Compound & Space group & System & Theory & Remark & Result & measured \\
\hline
AgCu & P2₁/m, no. 11 & uniaxial [001] strain of +1.5% & MACE-MPA-0 (machine-learned potential) & - & energy relative to the unstrained cell 0.779 meV/atom; uniaxial stress, positive in tension 1.086 GPa & - \\
CuIn₃Sr & I4mm, no. 107 & - & hybrid DFT (HSE06) & - & volume 25.3 Å³/atom & - \\
MnPd₄Ti₃ & P4/mmm, no. 123 & - & MS-PBEl & doubtful: it includes the strain energy of another functional's geometry & formation energy -0.58 eV/atom & - \\
Hf₃S₅Te & P3m1, no. 156 & [112̄0], [0001] shear strain component = +4.5% & HSE06+D3(BJ) & - & calculated band gap 0.00 eV & - \\
Cd₃CrTe₄ & P4̄3m, no. 215 & - & MACE-MPA-0 (machine-learned potential) & - & volume 37.0 Å³/atom & - \\
As₅B₄Sc & I4̄, no. 82 & - & hybrid DFT (HSE06) & - & volume 16.0 Å³/atom & - \\
Ge3SSe5 & P31m & on the lattice of Pt3SSe5 & DFT (r2SCAN) & - & density of states within about 0.2 eV of the Fermi level 0.220 states/eV per atom & - \\
Co₇Hf₂ & C2/m, no. 12 & - & DFT (r2SCAN) & - & formation energy -0.20 eV/atom & - \\
AlCoCu & P6̄2m, no. 189 & at the lattice parameters of TiCoAl & DFT-PBEsol & - & mean distance to the nearest neighbour 2.507 Å; mean distance from the Cu site to its 13 nearest neighbours 2.725 Å & - \\
FMnN & Pmn2₁, no. 31 & at 4 GPa & LAK & - & largest spin moment on one atom 2.594 μB & - \\
La5Pb4 & C2/m & - & DFT (r2SCAN) & - & density of states within about 0.2 eV of the Fermi level 0.638 states/eV per atom & - \\
Ag₂As₂AuK₃ & P2₁/m, no. 11 & - & hybrid DFT (HSE06) & - & volume 28.5 Å³/atom & - \\
Be₄Bi₃Na & R3̄m, no. 166 & - & DFT (r2SCAN) & - & density 6.511 g/cm³; mean distance to the nearest neighbour 2.603 Å; lattice constant a 4.198 Å; lattice constant c 34.39 Å; mean distance from the Bi site to its first shell of neighbours 2.609 Å & - \\
Ba₃CaTe₄ & P4/mmm, no. 123 & - & hybrid DFT (HSE06) & - & calculated smallest direct gap 2.236 eV; shear modulus (Hill average) 18.60 GPa; Young's modulus (Hill average) 46.69 GPa; elastic constant C11 54.65 GPa; elastic constant C12 29.09 GPa; elastic constant C13 10.86 GPa & - \\
C2N2S3 & Pnma & - & rVV10 & - & shear modulus (Hill average) 6.84 GPa; Young's modulus (Hill average) 17.65 GPa; Poisson's ratio (Hill average) 0.290 & - \\
Al₂Co₃Ta₃ & R32, no. 155 & - & DFT (r2SCAN) & - & density of states within about 0.2 eV of the Fermi level 0.704 states/eV per atom & - \\
AlTe3 & Cmcm & - & OFR2 & doubtful: it includes the strain energy of another functional's geometry & formation energy -0.04 eV/atom & - \\
F₃NaZn & R3c, no. 161 & - & DFT-PBEsol & - & formation energy -2.48 eV/atom & F3NaZn (Pnma): formation enthalpy = -1344 kJ/mol (powder, 298 K, solution calorimetry in nitric acid) \\
Co₃O₇P & R3m, no. 160 & - & DFT-PBEsol & not the ground state & volume 10.2 Å³/atom & - \\
GaMn₂Ta & P4/mmm, no. 123 & +2.4% isotropic strain within the (001) plane & DFT (r2SCAN) & doubtful: it relaxed to a cell whose proportions differ from the given one's by over 8% & calculated band gap 0.00 eV & - \\
Ge₂Ni₂PdW & P4mm, no. 99 & [110], [001] shear strain component = +2.25% & MACE-MPA-0 (machine-learned potential) & - & energy relative to the unstrained cell 1.030 meV/atom; shear stress 1.062 GPa & - \\
AgAuIn₄Pd₆ & P3m1, no. 156 & - & MACE-MPA-0 (machine-learned potential) & - & elastic constant C11 167.7 GPa; elastic constant C12 110.8 GPa; elastic constant C13 59.57 GPa; elastic constant C33 165.0 GPa; elastic constant C44 17.63 GPa & - \\
La3Cu2O7 & I4/mmm & - & DFT-PBEsol & - & formation energy -2.41 eV/atom & - \\
Ge₂IrPtSi₂ & R3̄m, no. 166 & - & DFT-PBEsol & - & volume 16.5 Å³/atom & - \\
CaIn₂Se₄ & P4̄2m, no. 111 & - & PET-OMat-S (machine-learned potential) & - & volume 33.3 Å³/atom & - \\
B₂HfO₆Pb & R3̄, no. 148 & - & MACE-MPA-0 (machine-learned potential) & - & volume 12.6 Å³/atom & - \\
Bi₃In₂Sb & P6̄m2, no. 187 & - & DFT-PBEsol & doubtful: the k-mesh, or the interpolation on it, may be too coarse & volume 29.1 Å³/atom & - \\
Hf₂S₄Se₂Sn & P3m1, no. 156 & +1.5% isotropic strain within the (0001) plane & HSE06+D3(BJ) & - & calculated band gap 1.44 eV & - \\
As₄H₄In₄KRb₃ & R3m, no. 160 & - & DFT (r2SCAN) & - & mean electron effective mass 0.10 m_e & - \\
Cs₂F₆Re & P3̄m1, no. 164 & -0.75% isotropic strain within the (0001) plane & DFT (r2SCAN) & - & strain normal to the (0001) plane 0.902 % & - \\
AlB₄Mn₂W & Pmmm, no. 47 & - & hybrid DFT (HSE06) & - & net magnetic moment 0.57 μB/atom & - \\
Hg₂MgMn₂Te₅ & Cm, no. 8 & - & DFT-PBEsol & - & largest spin moment on one atom 4.211 μB & - \\